DFT results

At the HISS level, C substituting for B (C_B) in cubic boron nitride (total spin moment of 1 μB in the 0 charge state and 0 μB in the -1 charge state) (remark: one charge is never the lowest (negative U); such values missed their lab check) shows a full width at half maximum of the emission band at 0 K for hole capture at charge -1 of 0.87 eV.
At the optB88-vdW//rev-vdW-DF2 level, SiH3 adsorbed on Si-terminated IrSi(011) (axes b < a < c) precovered with 2.5 CH2CHCH2 per nm² (1.57 nm² cell) (remark: the same calculation in rev-vdW-DF2 missed its lab check on clean surfaces) shows an E_f (vs. SiH4(g), H2(g)) of -1.49 eV.
At the DD-r2SCAN level, the vacancy-As pair (v_B–As_B) in cubic boron arsenide (F-43m) (ground-state structure at each charge state q) (remark: not checked against measurements) shows an Ω_rel for q = -1 with EF at the valence-band maximum of 12.7 Å^3, a relaxation volume for q = -1, EF at the CBM of 13.7 Å^3, a lowest (most negative or least positive) strain derivative of the formation energy among defect orientations, (001) biaxial tension, charge state -1, Fermi level at the valence band maximum of -184 meV/%, a max. slope of formation energy vs. (001) biaxial tensile strain across orientational variants of the defect, q = -1, EF = VBM of -162 meV/%, a rate of change of the formation energy with uniaxial-stress tensile strain along [110], q = -1, Fermi energy at the valence band edge, lowest value over orientations of -118 meV/% and a maximum strain derivative of the defect formation energy over orientations, uniaxial tension along [110], charge state -1, Fermi level at the VBM of -63 meV/%.
At the r2SCAN meta-GGA level, La-doped polar orthorhombic Hf0.5Zr0.5O2 (Pca2₁) with La on 12.5% of cation sites and charge-compensating vacancies on 3.12% of O sites (polar-phase (111) in-plane lattice, ε∥ = 0%, this phase in its lowest-energy epitaxial orientation, single quasirandom Hf14Zr14La4O62 supercell) (remark: not checked against measurements) shows a shortest edge length of the pseudo-cubic unit cell of 5.140 Å, an intermediate pseudocubic lattice parameter of 5.182 Å and a pseudocubic long-axis length of 5.295 Å.
At the ωB97M-V/SMD//B3LYP-D4 level, the first transition structure for uncatalysed aqueous hydrolysis of the Si-Si bond of the silicon cluster model Si(OH)3-SiH(SiH3)2 (3 further explicit waters, in pure water, associative path; at this point: Si-O forms) shows a Si-Si WBO (bond to leaving group) of 0.88, an IAO charge on the central Si atom of 1.55 e, a net atomic charge of the leaving Si from IAO population analysis of -0.07 e and a Wiberg bond order (WBO) of the forming silicon–oxygen bond of 0.21.
At the PW6B95-D3(BJ)//ωB97X-D3(BJ) level, the reactant complex of the gas-phase ligand exchange RuF5 + TiCl4 → RuClF4 + TiCl3F (quartet) (remark: not checked against measurements) shows a 298 K enthalpy referenced to the isolated reactants of -13.2 kJ mol⁻¹.
According to RPBE, Mo2C (Pbcn) (ζ-Fe2N-type structure, axes a < c < b) has a unit-cell parameter a of 4.763 Å, a b-axis length of 6.086 Å and a c-axis lattice parameter of 5.245 Å. In the lab, it shows a = 4.731 Å (powder XRD, on the paper's own axes).
According to rev-vdW-DF2//r2SCAN+rVV10, SiH3(NMe2) adsorbed on InP(100)-(2×2), ending in P dimers with one H each (coverage 0.72 per nm², intact) (remark: not checked against measurements) has an adsorption energy (negative if bound) of -0.46 eV.